Calculated properties

HSE12s run on Ta5NbMo6 in Immm finished: DOS near E_F (about ±0.4 eV) = 0.672 states/eV per atom
r²SCAN run on bridgmanite (magnesium metasilicate) in Pnma, Br_O (4-fold site), 1 out of 24 finished: ΔE_sub = 11.7 eV
HSE06 run on NaScS2 in R-3m finished: computed largest eigenvalue gap in the neighborhood of the Fermi level = 2.740 eV, computed occupied-unoccupied gap = 2.740 eV
LDA run on MgZn3SSe3 in Cm, (010)-oriented surface, thickness t = 4.0 Å finished: valence band maximum below the vacuum level = 6.4 eV
v2-sregTM run on Ca2YAu3 in Cmmm, (010)-oriented surface, thickness t = 7.6 Å finished: computed energy band gap = 0.0 eV
r2SCAN+D3(BJ) run on Zr4O4TeS3 in Cm finished: ρ = 5.314 g cm⁻³, average nearest-neighbor distance ⟨d_NN⟩ = 2.295 angstrom, a-axis lattice constant = 19.53 angstrom, cell parameter along the b axis = 3.564 angstrom, lattice constant c = 6.172 angstrom, cell angle beta (conventional cell) = 108.3 deg
r²SCAN run on Mg6ZnGa in C2/m finished: DOS near E_F (about ±0.4 eV) = 0.361 states/eV per atom
HSE06 run on InAl3P4 in Cm, (010)-oriented surface, thickness t = 3.9 Å finished: valence band maximum below the vacuum level = 6.4 eV
r²SCAN run on MgCu5 in F-43m, v_Cu⁰ (6-fold site), cell size N_atoms = 48 finished: average outward movement of the atoms coordinating the defect site = -0.077 angstrom, maximum host-atom displacement Δr_max = 0.096 angstrom
MS-PBEl run on CaNi2In2 in C2/m, (110)-oriented surface, thickness t = 11.1 Å finished: work function φ = 4.0 eV
HSE06 run on Ta10Nb in C2/m, (001)-oriented surface, thickness t = 7.1 Å finished: work function φ = 3.8 eV
sX-LDA run on Cu2ZnI4 in I-42m, (101)-oriented surface, thickness t = 10.6 Å finished: computed direct band gap = 3.500 eV [experiment: Cu2ZnI4 (I-42m): band gap = 3.1 eV (film, optical absorption)]